Calculated properties

cesium hexafluoronickelate(IV) (Fm-3m, #225) by PBEsol -> softest optical mode frequency at q = 0 (negative if unstable) 61.46 cm^-1
LaYSn6 (Fm-3m, #225) by r2SCAN (remark: doubtful: it includes the strain energy of another functional's geometry) -> heat of formation -0.47 eV/atom
ZnTe (F-43m) by HSE06 -> computed band gap 2.26 eV; vs experiment: band gap 2.26 eV
molybdenum phosphide (P-6m2, #187), ε_[0001] = +0.8%, uniaxial by PBEsol -> density of states within about 0.2 eV of the Fermi energy 0.379 states/eV per atom, mean Fermi speed 6.368 10⁵ m/s, Drude plasma energy ħω_p averaged over directions 5.579 eV, ħω_p,ab 5.262 eV, c-axis unscreened plasma energy 6.165 eV, ρ0λ averaged over transport directions 11.01 10⁻¹⁶ Ω m²
zinc-blende beryllium sulfide (F-43m, #216), ε_[111] = -3%, uniaxial by PBEsol -> shear modulus (VRH average) 67.68 GPa, Young's modulus (Voigt–Reuss–Hill average) 167.0 GPa, E_strained − E_unstrained 8.272 meV per atom, tension-positive uniaxial stress -6.054 GPa, Poisson's ratio (Voigt–Reuss–Hill average) 0.234
MgBe2N2 (P-3m1, #164) by TPSS -> volume per atom 7.7 Å³/atom; vs experiment: volume 7.70 Å³/atom (diffraction)
HgZn2S3 (P3m1, #156) by AM05 -> computed band gap 0.84 eV
rhombohedral barium titanate by r2SCAN -> lattice parameter a 5.678 angstrom, c lattice constant 6.981 angstrom, D_calc 5.961 g/cm3, average nearest-neighbor distance 2.067 angstrom, shortest O nearest-neighbour distance 1.889 angstrom, longest center-to-vertex distance in the O coordination polyhedron 1.889 angstrom; vs experiment: a = 5.656, c = 6.951 Å (rhombohedral, hexagonal axes); BaTiO3 (tetragonal, P4mm): density 5.9988 g/cm³ (single crystal, 298 K)
SrCd3O4 (Pm-3m, #221) by PET-OMAD-S (machine-learned potential) -> shear modulus (VRH average) 56.10 GPa, Young's modulus (Voigt–Reuss–Hill average) 146.2 GPa, maximum zone-centre vibrational frequency of the computational cell 434.6 cm^-1, formation energy referenced to the Fm-3m phases of CdO and SrO 29.85 meV per atom, Poisson's ratio (Voigt–Reuss–Hill average) 0.303, longitudinal wave speed cL in a polycrystal 5.210 km/s
Ti2CuGa (P4/mmm) by PET-OMAD-S (machine-learned potential) -> elastic stiffness c44 82.64 GPa, Poisson's ratio (Voigt–Reuss–Hill average) 0.337, longitudinal wave speed cL in a polycrystal 5.166 km/s, transverse elastic wave velocity in the polycrystal 2.559 km/s, Debye characteristic temperature from elastic data 351.2 K
alpha-hafnium by r2SCAN (remark: without LO-TO splitting) -> highest-frequency Γ mode without LO–TO splitting 94 cm^-1
tungsten ditelluride (R3m, #160) by rev-vdW-DF2 -> shear modulus (VRH average) 28.90 GPa, Young's modulus (Voigt–Reuss–Hill average) 69.71 GPa, elastic stiffness c11 130.9 GPa, elastic stiffness c12 27.13 GPa, elastic stiffness c13 14.74 GPa; vs experiment: WTe2 (Pmn21): Young's modulus 149.1 GPa (monolayer)
wurtzite AlN (P63mc), at 3 GPa by PBEsol -> conduction-band effective mass 0.30 m0
3C-silicon carbide, +4.5% biaxial (110) strain at constant perpendicular cell length by PBEsol -> conduction-band effective mass 0.30 m0; vs experiment: unstrained SiC (3C, F-43m): electron mass 0.32 m_e (conductivity)
AuGa2 (Fm-3m) by PBEsol -> volume per atom 18.8 Å³/atom; vs experiment: volume 18.57 Å³/atom (diffraction)
monteponite (cadmium oxide), +2.4% strain along [111], no Poisson relaxation by PBE -> density of states within about 0.2 eV of the Fermi energy 0.043 states/eV per atom